Computed values

| compound | symmetry | system | method | remark | result | measured |
|---|---|---|---|---|---|---|
| NaLuCo₄O₈ | F4̄3m | - | rSCAN | - | electron effective mass 0.92 m_e | - |
| UNi₂P₂ | I4/mmm | +1.5% [110] uniaxial strain | r2SCAN | - | magnetic moment 0.49 μB/atom | - |
| Sc₃SiS₂ | Immm | under biaxial strain of +0.5% in the (001) plane | mBEEF | - | density of states within about 0.2 eV of the Fermi level 0.292 states/eV per atom | - |
| RbSeO4F | P-1 | - | M08-SO | - | computed smallest direct gap 9.060 eV | - |
| Mg₃NbIr₄ | I4₁/amd | - | HISS | doubtful: it includes the strain energy of another functional's geometry | energy relative to the P4/mmm order 10.36 meV/atom | - |
| Ta₆FeAl₂ | P6̄2m | in the Zr₆FeAl₂ lattice | SOGGA | - | density of states within about 0.2 eV of the Fermi level 0.777 states/eV per atom | - |
| B8 beryllium selenide | - | 4 GPa | HSE06 | - | computed smallest direct gap 3.363 eV; hole mass (harmonic mean over directions) 0.376 m_e | BeSe (zincblende, F-43m) at ambient pressure: smallest direct gap 5.5 eV (direct gap at zone centre) |
| ScSb₂ | P4/nmm | - | r2SCAN | - | density of states within about 0.4 eV of the Fermi level 0.558 states/eV per atom; shear modulus (Hill average) 16.31 GPa; Young's modulus (Hill average) 45.41 GPa; elastic constant C11 117.0 GPa; elastic constant C12 66.54 GPa; elastic constant C13 34.77 GPa | - |
| cerium oxyfluoride | P6₃/mmc | - | PBEsol | - | spin polarisation near the Fermi level 99.88 %; largest spin moment on one atom 0.903 μB | - |
| LuFeSi | P4/nmm | - | HSE06 | - | bulk modulus 115 GPa | - |
| BaSrGe2Se4 | P2/m | on the lattice of BaSrSn2Se4 | PET-MAD-S 1.6 (machine-learned potential) | - | bulk modulus 36 GPa | - |
| Ir₂NiCuAl₂ | P4mm | - | PBEsol | - | density of states within about 0.4 eV of the Fermi level 0.541 states/eV per atom | - |
| lead dioxide | I4₁/amd | under biaxial strain of +1% in the (100) plane | HSE06 | - | volume 15.9 Å³/atom | unstrained PbO2 (P42/mnm): volume 13.87 Å³/atom (diffraction) |
| double perovskite Ba₂CoMoO₆ | - | - | PBEsol | - | density of states within about 0.2 eV of the Fermi level 0.434 states/eV per atom; spin polarisation near the Fermi level -98.94 %; shear modulus (Hill average) 66.44 GPa; Young's modulus (Hill average) 173.8 GPa; elastic constant C11 208.6 GPa; elastic constant C12 122.5 GPa | - |
| strontium metaniobate | P3̄1m | under biaxial strain of -2.4% in the (0001) plane | HSE06+BSE | - | binding energy of the lowest direct exciton 0.953 eV; energy of the lowest bright exciton 4.517 eV; refractive index at 589 nm with excitons 2.187 | - |
| V7Cu | I4/mmm | - | r2SCAN | - | density 6.662 g/cm³; mean distance to the nearest neighbour 2.536 Å; lattice constant a 4.179 Å; lattice constant c 11.99 Å; mean distance from the Cu site to its 8 nearest neighbours 2.588 Å | - |
| Cr₃Ru | Pm3̄n | in the Cr₃Co lattice | PET-OMat-S (machine-learned potential) | - | longitudinal speed of sound in a polycrystal 7.412 km/s; transverse speed of sound in a polycrystal 3.430 km/s; elastic Debye temperature 513.5 K | - |
| C₄H₄TlI₃N₂ | P1̄ | - | r2SCAN+rVV10 | - | formation energy -0.17 eV/atom | - |
| W₂Rh₂CoAl₅ | P1̄ | C2/m ordered phase | PBEsol | - | density of states within about 0.4 eV of the Fermi level 0.457 states/eV per atom | - |
| Li2CdGeSe3Te | Cm | - | TPSSh | - | computed smallest direct gap 1.820 eV | - |
| BaRu₂Sb₂ | I4/mmm | - | LDA | - | density of states within about 0.2 eV of the Fermi level 0.376 states/eV per atom | - |
| LiNaPb₂Cl₆ | R3 | ordered R3 structure with 38% unlike-atom pairs | PBEsol | - | computed band gap 3.29 eV | - |
| Sr₂Rh₄CuSb₃ | P4̄m2 | - | PBEsol | - | formation energy -0.59 eV/atom | - |
| Sr₂MnMoO₆ | I4/m | - | PBEsol | doubtful | density of states within about 0.2 eV of the Fermi level 0.318 states/eV per atom; spin polarisation near the Fermi level -33.93 %; largest spin moment on one atom 2.368 μB | Sr2MnMoO6 (P21/c): ordered moment 4.17 μB (for Mn, 1.8 K, neutron powder diffraction) |